Simulation summary

formula  space group  theory  bulk modulus [GPa]  observed
hexagonal Ac2AsP  P63/mmc, no. 194  r2SCAN+rVV10  66  -
rhombohedral W2O3(BO3)2  R-3c, no. 167  DFT (r2SCAN)  29  -
monoclinic NaCo2PtGeO8  C2/m, no. 12  DFT (r2SCAN)  66  -
monoclinic Ag2Hg2SiSe2S3  C2, no. 5  DFT (r2SCAN)  45  -
monoclinic Ga6Ge2BiAs3  Cm, no. 8  DFT (r2SCAN)  60  -
monoclinic Zn2Be5O7  C2, no. 5  DFT (r2SCAN)  198  -
Cm3TaO7  Pnma  DFT (r2SCAN)  130  -
cubic La3AsTe3  P213, no. 198  r2SCAN+rVV10  59  -
cubic Y3AlN  Pm-3m, no. 221  DFT (r2SCAN)  93  -
orthorhombic ScMn5Ga7  Imm2, no. 44  DFT (r2SCAN)  78  -
PbSi2O6  P-31m  r2SCAN+rVV10  224  -
tetragonal WMnIr2  P4/mmm, no. 123  DFT (r2SCAN)  263  -
orthorhombic K2MgTiO4  Pca21, no. 29  r2SCAN+rVV10  56  -
triclinic CuIn4Nb5O20  P-1, no. 2  DFT (r2SCAN)  160  -
rhombohedral Y3InAs2Te2  R3m, no. 160  DFT (r2SCAN)  24  -
orthorhombic Sc2TeSe2  Immm, no. 71  r2SCAN+rVV10  49  -
monoclinic SbAsTe3  C2/m, no. 12  r2SCAN+rVV10  26  -
MgRuSi  P4/nmm  DFT (LDA)  116  -
rhombohedral ZrTiSn2O6  R3, no. 146  DFT (r2SCAN)  31  -
pyrophanite (MnTiO3)  -  r2SCAN+U  176  bulk modulus = 170 GPa
triclinic CdMn12Al7Si11O44(AsO4)  P1, no. 1  r2SCAN+U  169  -
cubic Zr6Al2N  Fm-3m, no. 225  DFT (r2SCAN)  122  -
Ta2NbO4(PO4)2F  P21/c  r2SCAN+rVV10  69  -
rhombohedral Ba6AsH6I3  R-3m, no. 166  DFT (r2SCAN)  27  -